DFT results

According to DFT (PBEsol), a titanium dopant on a niobium site in Li₂NbO₆Ta in No. 148 (1 in 4) (remark: doubtful) has a substitution energy of 1.7 eV.
According to PBE+D3(BJ), a sheet of FeOCl-type BrNZr (3 layers) has a conduction band minimum below the vacuum level of 4.6 eV.
According to r2SCAN meta-GGA, the (100) surface of Ag2InGaSe4 in I-4 (9.0 Å film) has a conduction band minimum below the vacuum level of 4.9 eV.
At the HSEsol level, a (100)-oriented surface of BaIO₂Sc in No. 63 (6.0 Å film) shows a calculated bandgap of 3.4 eV.
At the DFT (PBE) level, a neutral calcium vacancy defect in rock-salt CaTe (32-atom cell) shows a calculated maximum gap around the Fermi energy of 1.654 eV and a calculated HOMO-LUMO energy gap ΔEHL of 0.000 eV. Experiment gives undoped CaTe (Fm-3m) an optical gap of 4.1 eV.
At the DFT (PBEsol) level, a (010)-oriented surface of CdHgS₄Zn₂ in No. 8 (9.9 Å film) shows a conduction band minimum below the vacuum level of 4.3 eV.
At the PET-OMat-S (machine-learned potential) level, a (110)-oriented surface of AuCo in No. 123 (5.9 Å film) shows a specific surface energy of 1.4 J/m2.
At the SCAN level, a (100)-oriented surface of N₂NbTa in No. 38 (13.3 Å film) (remark: doubtful: it includes the strain energy of another functional's geometry) shows a specific surface energy of 3.3 J/m2.
According to PBE+D3(BJ), a sheet of Bi₃S₃SbTe₃ in No. 6 (1 layer) (remark: doubtful) has a valence band maximum below the vacuum level of 5.6 eV.
According to DFT (PBEsol), a (112̄0)-oriented surface of AlGaPSb in No. 160 (4.2 Å film) has a calculated smallest direct gap of 1.758 eV.
At the DFT (PBEsol) level, Al₇Co in No. 12 shows a density of states within about 0.2 eV of the Fermi energy of 0.462 states/eV per atom.
According to PBE+D3(BJ), a (001)-oriented surface of Cd₂IP₃ in No. 15 (11.1 Å film) (remark: doubtful: it includes the strain energy of another functional's geometry) has a specific surface energy of 0.9 J/m2.
At the DFT (PBEsol) level, a (112̄0)-oriented surface of Al₆CoCu₂Ni in No. 156 (4.0 Å film) shows a density of states within about 0.2 eV of the Fermi energy of 0.702 states/eV per atom.
According to PET-OMat-S (machine-learned potential), Ni₄TiW in No. 12 has a B0 of 204 GPa.
According to DFT (PBE), CsAuO in I4/mmm has a calculated bandgap of 1.3 eV.
According to DFT (PBE), the (11-20) surface of Nb2CoCuSn2 in P3m1 (8.7 Å film) (remark: doubtful: it includes the strain energy of another functional's geometry) has a specific surface energy of 1.2 J/m2.
At the DFT-LDA level, a (112̄0)-oriented surface of ClCs₆IO₂ in No. 187 (12.2 Å film) (remark: doubtful: it includes the strain energy of another functional's geometry) shows a specific surface energy of 0.2 J/m2.
At the DFT (PBEsol) level, the (11-20) surface of AlBN2 in P3m1 (4.3 Å film) shows an average nearest-neighbor distance ⟨dNN⟩ of 1.576 Å, a film thickness (nucleus to nucleus) of 3.074 Å and a shortest nearest-neighbor distance of 1.430 Å.
According to r2SCAN meta-GGA, a neutral oxygen vacancy defect (site 4 of 8) in MgO₈Zn₇ in No. 6 (32-atom cell) has a calculated maximum gap around the Fermi energy of 1.577 eV and a calculated HOMO-LUMO energy gap ΔEHL of 1.577 eV.
According to DFT (PBE), a neutral lithium interstitial in ferroelectric LiNbO₃ (40-atom cell, from the pure elements) has a defect formation energy of -0.5 eV.
According to DFT (PBE), GaInP₂ in No. 156 has a lattice parameter along the a axis of 4.042 Å, a c lattice constant of 6.677 Å, a mass density of 4.334 g/cm^3, an average nearest-neighbor distance ⟨dNN⟩ of 2.437 Å and a shortest nearest-neighbor distance of 2.387 Å.
According to optB86b-vdW, an aluminum dopant on a germanium site (site 4 of 5) in Ge₇Si in No. 38 (1 in 28) (remark: doubtful: it includes the strain energy of another functional's geometry) has a substitution energy of 0.1 eV.
According to r2SCAN+D4, a neutral gallium vacancy defect (site 2 of 3) in AlGa₃O₆ in No. 146 (40-atom cell, from the pure elements) (remark: doubtful: it includes the strain energy of another functional's geometry) has a defect formation energy of 9.8 eV.
According to DFT-LDA, Cu2ZnSnS4 in I-4 has a calculated HOMO-LUMO energy gap ΔEHL of 0.292 eV.
At the r2SCAN+SOC level, a (010)-oriented surface of MoW₅ in No. 65 (6.8 Å film) shows a work function Φ of 4.9 eV.
At the DFT (PBE) level, a (010)-oriented surface of Ga in No. 64 (7.6 Å film) shows a work function Φ of 4.4 eV. In the lab, Ga (Cmce) shows a work function of 4.32 eV (polycrystal, photoelectric effect).
At the PBE+D3(BJ) level, a sheet of Mo₂S₃Te in No. 11 (1 layer) shows an average nearest-neighbor distance ⟨dNN⟩ of 2.451 Å, a vertical height h between the lowest and highest atoms of 3.506 Å, a lattice parameter along the a axis of 3.236 Å and a length of lattice vector b of 5.566 Å.
At the DFT (PBEsol) level, a (101̄0)-oriented surface of Mg₂O₃Zn in No. 164 (10.4 Å film) shows a conduction band minimum below the vacuum level of 3.9 eV.
According to DFT (PBE), Al₂AsSb in No. 160 has a vt (polycrystal) of 2.923 km s⁻¹ and a Debye characteristic temperature from elastic data of 323.2 K.
At the DFT-LDA level, Al₄Bi₃Ni₈Sb in No. 8 shows a volume per atom of 15 A^3/atom.
At the DFT (PBE) level, a germanium dopant on an aluminum site (site 3 of 3) in Al₃As₅GaIn in No. 160 (1 in 12) shows a substitution energy of 1.5 eV.
According to DFT (PBEsol), a (10-10) film of TaMoN2 (about 7 Å thick, with As for the outermost N) has a work function Φ of 4.9 eV.